We ran r²SCAN on Sr2Ag3Ga5 (space group Ibam) and found that its bulk modulus K is 62 GPa.
We ran r²SCAN on TiNb3O6 (space group R-3) and found that its bulk modulus K is 164 GPa.
When Ga2Se3 (space group R-3c) is calculated with r²SCAN, the bulk modulus K is 75 GPa. Experiment gives Ga2Se3 (Cc) a bulk modulus of 51 GPa (powder, high-pressure X-ray diffraction).
We ran r²SCAN on WAl (space group P4/nmm) and found that its bulk modulus K is 199 GPa.
When Ca3PN (space group Pm-3m) is calculated with r2SCAN+rVV10, the bulk modulus K is 70 GPa.
We ran r²SCAN on CrMn3P4 (space group Pm) and found that its bulk modulus K is 32 GPa.
We ran r2SCAN+rVV10 on HgCd3Te4 (space group P-43m) and found that its bulk modulus K is 43 GPa.
We ran r²SCAN on Gd2Co2Al (space group Immm) and found that its bulk modulus K is 79 GPa.
When Mn2PdB (space group Cmcm) is calculated with r²SCAN, the bulk modulus K is 132 GPa.
When chalcopyrite ZnGeP2 is calculated with r2SCAN+rVV10, the bulk modulus K is 87 GPa. In the lab, it shows a bulk modulus of 79 GPa (energy-dispersive x-ray diffraction in a diamond anvil cell).
We ran r2SCAN+rVV10 on Sr3(AsO4)2 (space group R-3m) and found that its bulk modulus K is 97 GPa.
When Y3SiTe2 (space group Immm) is calculated with r2SCAN+rVV10, the bulk modulus K is 67 GPa.
We ran r2SCAN+rVV10 on SeOF2 (space group Pca21) and found that its bulk modulus K is 16 GPa.
We ran r²SCAN on LaNi2Al3 (space group P6/mmm) and found that its bulk modulus K is 111 GPa.
When Hf2VC3 (space group Immm) is calculated with r²SCAN, the bulk modulus K is 258 GPa.
When Zr2ReIn (space group Fm-3m) is calculated with r²SCAN, the bulk modulus K is 152 GPa.